gamma-InSe (R3m) by r2SCAN+D4 -> formation energy per atom -0.7 eV/atom; vs measured: formation enthalpy -118 kJ/mol (at 298 K)
Hf2SeTe3 (No. 6) by RPBE (remark: doubtful: it includes the strain energy of another functional's geometry) -> formation energy per atom -0.9 eV/atom
beta-Si3N4, (11-20) in-plane biaxial strain of +1% by PET-OMAD-S+D3(BJ) (machine-learned potential) -> cell volume per atom 10 A^3/atom; vs measured: unstrained Si3N4 (P63/m): volume 10.39 Å³/atom (200 K, diffraction)
AsTe (No. 194), atoms initially in the NiAs-type arrangement by PET-OMAD-S (machine-learned potential) -> cell volume per atom 25 A^3/atom
Mn3Co3Pt2 (P4mm), -2.4% uniaxial strain along [110] by DFT (PBE) (remark: not the ground state) -> lattice parameter along the a axis 3.739 angstrom, lattice parameter c 7.565 angstrom, theoretical density 11.49 g/cc, mean nearest-neighbour distance 2.559 angstrom, d_min(Mn–first shell) 2.604 angstrom, maximum distance from Mn to its first-shell neighbors 2.817 angstrom
Cd5S4Se (No. 160), (10-10) in-plane biaxial strain of +0.8% by PBE+D3 -> calculated direct band gap 0.693 eV
ScInAlN3 (No. 8) by RPBE (remark: doubtful) -> harmonic average of the effective mass of holes over crystal directions 1.312 m0
delafossite CuTaN2 (R-3m) by DFT (r2SCAN) -> calculated band-gap energy 0.8 eV; vs measured: band gap 1.5 eV (delafossite, powder, diffuse reflectance)
RuCoNiSi6 (No. 44) by DFT (PBEsol) -> formation energy per atom -0.4 eV/atom
In2SeS (No. 31), at 2 GPa by HSE06@PBE -> calculated direct band gap 1.958 eV
Ta (Fm-3m) by DFT-LDA -> electronic DOS in a window of about ±0.2 eV centered on the Fermi energy 1.201 states/eV per atom, average electron speed at the Fermi level 5.889 10⁵ m/s, energy relative to bcc 295.5 meV/atom
Ga2AsCl (No. 31) by DFT (PBEsol) -> maximum distance from Ga to its first-shell neighbors 2.815 angstrom
VMo3Te2S6 (No. 6), uniaxial [100] strain of -0.8% by rev-vdW-DF2 -> electronic DOS in a window of about ±0.4 eV centered on the Fermi energy 0.397 states/eV per atom
InGaAl2N4 (No. 156) by revPBE -> calculated band-gap energy 1.3 eV
Hg2SSe (P3m1) by DFT-LDA -> cell volume per atom 26 A^3/atom
YNbO4 (No. 115) by SevenNet-0+D3(BJ) (machine-learned potential) -> formation energy per atom -3.0 eV/atom
Hf2SSe2Te (P3m1), +2.4% biaxial strain in the (0001) plane, other dimensions held by PBE+D3(BJ) -> electronic DOS in a window of about ±0.2 eV centered on the Fermi energy 0.154 states/eV per atom, total energy per atom referenced to zero strain 9.017 meV/atom, mean biaxial stress (tension positive) 2.551 GPa
LiBiSe3 (R-3c) by revTPSS -> electronic DOS in a window of about ±0.2 eV centered on the Fermi energy 0.618 states/eV per atom
NbW2PdSi5 (Cm) by PET-OMat-S (machine-learned potential) -> Voigt–Reuss–Hill shear modulus 73.77 GPa, VRH Young's modulus 195.3 GPa, VRH Poisson's ratio 0.323, longitudinal acoustic velocity (polycrystalline average) 5.602 km s⁻¹, speed of sound (shear waves, polycrystal) 2.862 km s⁻¹, Debye temperature ΘD from the average sound velocity 391.5 K
Li8PtO6 (No. 148), at 2.5 GPa by LAK -> harmonic average of the effective mass of holes over crystal directions 2.617 m0
VSeTe, atomically thin sheet by PW91 (remark: doubtful) -> electron affinity (EA) 5.3 eV
TaVO4 (No. 109), in the unit cell of TaNbO4 by DFT (PBE) -> magnetic moment per atom 0.3 μB/atom
Ru3IrO8 (No. 65) by MACE-MPA-0 (machine-learned potential) (remark: without LO-TO splitting) -> highest phonon wavenumber at q = 0 (without LO–TO splitting) 606 1/cm
GaAlPAs (No. 25), uniaxial [010] strain of -0.8% by PBE0@PBE -> calculated band-gap energy 2.5 eV